DFT results

r2SCAN+rVV10 predicts that GdIrSn intermetallic [P6̄2m, #189] (remark: the magnetic order is undecided) has a maximum on-site magnetic moment of 7.09 μB, a saturation magnetization of 1.34 T, an absolute spin polarisation at the Fermi level of 1 % and an energy gain of the FM state over the most stable alternative spin configuration of 4 meV per magnetic atom. HSE06 hybrid DFT predicts that the potassium sodium rhodium fluoride K₂NaRhF₆ [Fm3̄m, #225] has a theoretical smallest direct band-gap energy Eg,dir of 4.55 eV. r2SCAN meta-GGA predicts that Ca₂ScAl₃ intermetallic [P6₃/mmc, #194] has a mass per unit volume of 2.41 g/cm^3, an energy above the convex hull of competing phases of 104 meV/atom, an atomization energy per atom of 3.43 eV/atom and a density of states at the Fermi energy of 0.83 per eV per atom. r2SCAN+rVV10 predicts that Cs₂TiI₂Br₄ [I4/mmm, #139] has a mass per unit volume of 4.52 g/cm^3, an energy above the convex hull of competing phases of 6 meV/atom and an atomization energy per atom of 3.31 eV/atom. r2SCAN meta-GGA gives the ruthenium molybdenum selenide RuMo₂Se₄ [P1, #1] a net magnetic moment μ of 0.00 μB/atom. r2SCAN meta-GGA gives the sodium palladium arsenide NaPdAs [P6₃/mmc, #194] a net magnetic moment μ of 0.00 μB/atom. r2SCAN meta-GGA gives the chromium tantalum tungsten oxide Cr₂TaWO₈ [P2, #3] a maximum on-site magnetic moment of 2.57 μB, a saturation magnetization of 0.64 T, an absolute spin polarisation at the Fermi level of 100 % and an energy gain of the FM state over the most stable alternative spin configuration of 18 meV per magnetic atom. r2SCAN meta-GGA predicts that MnFeGaGe2 [P3m1] has a maximum on-site magnetic moment of 3.16 μB, a saturation magnetization of 0.00 T, an absolute spin polarisation at the Fermi level of 0.0 % and an energy gain of the FM state over the most stable alternative spin configuration of -29.7 meV per magnetic atom. r2SCAN+rVV10 predicts that CsVOF₃ [P42₁2, #90] has a maximum on-site magnetic moment of 0.73 μB, a saturation magnetization of 0.00 T and an energy gain of the FM state over the most stable alternative spin configuration of -9.3 meV per magnetic atom. r2SCAN+U gives Ba₃Fe₃O₆(BO₃)₂ [R3̄m, #166] (remark: the magnetic order is undecided) a net magnetic moment μ of 0.40 μB/atom. r2SCAN+rVV10 gives TlTi2SbO6 [R3] a volume of 15.7 Å3/atom. r2SCAN+rVV10 gives the lutetium gold antimonide Lu₃Au₃Sb₄ [I4̄3d, #220] a formation energy of -0.80 eV/atom. HSE06 hybrid DFT gives the rubidium potassium sodium arsenide Rb₂KNa₃As₂ [Pn3̄m, #224] a theoretical Eg of 1.01 eV. r2SCAN meta-GGA gives the ytterbium nickel silicide YbNiSi₂ [Cmcm, #63] an incompressibility of 99 GPa. r2SCAN meta-GGA predicts that the barium protactinium oxide BaPa₂O₆ [P3̄m1, #164] has a formation energy of -3.79 eV/atom. r2SCAN+rVV10 gives Na₂PtPb intermetallic [P6₃/mmc, #194] a mass per unit volume of 8.24 g/cm^3, an energy above the convex hull of competing phases of 18 meV/atom, an atomization energy per atom of 3.15 eV/atom and a density of states at the Fermi energy of 0.46 per eV per atom. r2SCAN meta-GGA gives CaMn2PN4 [I-42m] a formation energy of -0.88 eV/atom. HISS predicts that UO3 [Pm-3m] has a theoretical electronic band gap at the HISS level of 4.01 eV and a theoretical Eg^dir − Eg (HISS) of 0.35 eV. Experimentally, it has a band gap of 2.17 eV (experimental value quoted from Idriss). r2SCAN meta-GGA gives the magnesium zinc nickel oxide Mg₂ZnNi₃O₆ [P2/m, #10] a formation energy of -1.84 eV/atom. r2SCAN meta-GGA predicts that Li₂SrEuBi₂ intermetallic [P3̄m1, #164] (remark: the magnetic order is undecided) has a maximum on-site magnetic moment of 6.96 μB, a saturation magnetization of 0.00 T and an energy gain of the FM state over the most stable alternative spin configuration of 0.0 meV per magnetic atom. HSEsol gives KLiGeF₆ [P312, #149] a volume of 14.2 Å3/atom. r2SCAN meta-GGA predicts that Cs₃As (tricesium arsenide) [Fm3̄m, #225] has a volume of 43.3 Å3/atom. When Cs3As (P63cm) is measured, the volume is 46.77 Å³/atom (293 K, diffraction). HSE06 hybrid DFT gives Ca3In2As4 [Pnnm] a theoretical smallest direct band-gap energy Eg,dir of 0.86 eV. r2SCAN+rVV10 predicts that tetragonal barium dioxide has a shear modulus μ of 42 GPa and a modulus of elasticity of 107 GPa. GGA-PBE gives the hafnium tantalum vanadium oxide HfTa₄VO₃ [Pmmn, #59] a volume of 14.5 Å3/atom. HSE06 hybrid DFT gives Ni2In-type dirubidium sulfide a theoretical Eg of 3.12 eV. r2SCAN meta-GGA predicts that Hf3Ir5B2 [P4/mbm] has a volume of 14.4 Å3/atom. Experimentally, it has a volume of 14.25 Å³/atom (diffraction). r2SCAN meta-GGA predicts that the manganese niobium oxide Mn₃NbO₆ [P1, #1] has a mass per unit volume of 5.24 g/cm^3 and an atomization energy per atom of 5.64 eV/atom. r2SCAN meta-GGA gives the lanthanum iron antimonide La₃FeSb₆ [Cmme, #67] a mass per unit volume of 6.80 g/cm^3, an energy above the convex hull of competing phases of 53 meV/atom, an atomization energy per atom of 4.05 eV/atom and a density of states at the Fermi energy of 0.32 per eV per atom. GGA-PBE gives ZrNI (zirconium nitride iodide) [P1̄, #2] a mass per unit volume of 4.62 g/cm^3, an energy above the convex hull of competing phases of -135 meV/atom and an atomization energy per atom of 5.69 eV/atom. As measured, ZrNI (FeOCl type, Pmmn) has a density of 5.31 g/cm³ (X-ray density, X-ray powder diffraction). HSE06 hybrid DFT predicts that chalcopyrite Ga₀.₅Al₀.₅As [I4̄2d, #122] has a formation energy of -0.53 eV/atom. r2SCAN meta-GGA predicts that AgTaO₃ (silver tantalate) [P6̄2m, #189] has a net magnetic moment μ of 0.00 μB/atom.